Simulation summary

- spinel CdAl₂O₄, +0.8% strain applied along the [001] axis: DFT-PBEsol (remark: without LO-TO splitting) highest Γ-point phonon frequency 762 1/cm
- rhombohedral LaNaO₂ (R3̄m, No. 166), P = 10 GPa: DFT-PBEsol (remark: without LO-TO splitting) highest Γ-point phonon frequency 575 1/cm
- tetragonal CoAl₃ (P4/mmm, No. 123), +2.4% (001) biaxial strain: DFT (r2SCAN) (remark: without LO-TO splitting) highest Γ-point phonon frequency 321 1/cm
- C15 ZrV₂ (Fd3̄m, No. 227): DFT-PBEsol (remark: without LO-TO splitting) highest Γ-point phonon frequency 255 1/cm
- rhombohedral In₂Ga₂SSe₃ (R3m, No. 160): PET-OMAD-S+D3(BJ) (machine-learned potential) (remark: without LO-TO splitting) highest Γ-point phonon frequency 300 1/cm
- rhombohedral InSbSTe₂ (R3m, No. 160): optB88-vdW (remark: without LO-TO splitting) highest Γ-point phonon frequency 185 1/cm
- zinc-blende ZnS, +0.8% (001) biaxial strain: DFT-PBEsol (remark: without LO-TO splitting) highest Γ-point phonon frequency 278 1/cm [measured: unstrained ZnS (F-43m): highest zone-centre phonon 277.5 cm⁻¹ (16 K, Raman scattering)]
- SrNbO3 (Pm-3m): DFT-PBEsol (remark: without LO-TO splitting) highest Γ-point phonon frequency 618 1/cm
- hexagonal close-packed Ir: DFT-PBE (remark: without LO-TO splitting) highest Γ-point phonon frequency 195 1/cm
- orthorhombic GaAlB₂N₄ (Amm2, No. 38), -1% strain applied along the [100] axis: DFT-PBEsol (remark: without LO-TO splitting) highest Γ-point phonon frequency 947 1/cm
- monoclinic HfSi₇C₈ (Pm, No. 6): DFT-PBEsol (remark: without LO-TO splitting) highest Γ-point phonon frequency 880 1/cm
- CsCl-type LiAg (Pm-3m): DFT-PBE (remark: without LO-TO splitting) highest Γ-point phonon frequency 312 1/cm
- cubic RhAgCd₂ (Fm3̄m, No. 225): DFT-PBE (remark: without LO-TO splitting) highest Γ-point phonon frequency 154 1/cm
- GaSb, +0.8% (110) biaxial strain: MACE-MPA-0+D3(BJ) (machine-learned potential) (remark: without LO-TO splitting) highest Γ-point phonon frequency 207 1/cm [measured: unstrained GaSb (zinc blende, F-43m): highest zone-centre phonon 225.6 cm⁻¹ (Raman scattering)]
- ordered GeS₀.₅Se₀.₅, free-standing 2D crystal, +2% equibiaxial in-plane strain: SevenNet-l3i5 (machine-learned potential) (remark: without LO-TO splitting) highest Γ-point phonon frequency 271 1/cm
- SiGeO4 (Cmmm): DFT-PBE (remark: without LO-TO splitting) highest Γ-point phonon frequency 846 1/cm
- B2 AuZn, -1.2% (001) biaxial strain: SevenNet-0 (machine-learned potential) (remark: without LO-TO splitting) highest Γ-point phonon frequency 110 1/cm
- tetragonal RuPt (P4/mmm, No. 123), -1.6% (001) biaxial strain: WC (remark: without LO-TO splitting) highest Γ-point phonon frequency 216 1/cm
- cubic ordered Si₀.₅Ge₀.₅ (F4̄3m, No. 216), in the unit cell of SiSn: GFN1-xTB (tight binding) (remark: without LO-TO splitting) highest Γ-point phonon frequency 233 1/cm [measured: Si0.5Ge0.5 (diamond-type random alloy, Fd-3m): highest zone-centre phonon 490 cm⁻¹ (film, 300 K, Raman scattering)]
- trigonal In₂CS (P3m1, No. 156): PET-OMAD-S (machine-learned potential) (remark: without LO-TO splitting) highest Γ-point phonon frequency 522 1/cm
- Sb₂Se₂Te, free-standing 2D crystal, +1.5% equibiaxial in-plane strain: DFT-PBE (remark: without LO-TO splitting) highest Γ-point phonon frequency 182 1/cm
- trigonal Fe₂CoNi (P3m1, No. 156): MACE-MPA-0 (machine-learned potential) (remark: without LO-TO splitting) highest Γ-point phonon frequency 231 1/cm
- cubic MgGa₃ (Pm3̄m, No. 221): PET-OMat-S (machine-learned potential) (remark: without LO-TO splitting) highest Γ-point phonon frequency 205 1/cm
- orthorhombic PbSe (Cmcm, No. 63), +1.2% strain applied along the [100] axis: rev-vdW-DF2 (remark: without LO-TO splitting) highest Γ-point phonon frequency 136 1/cm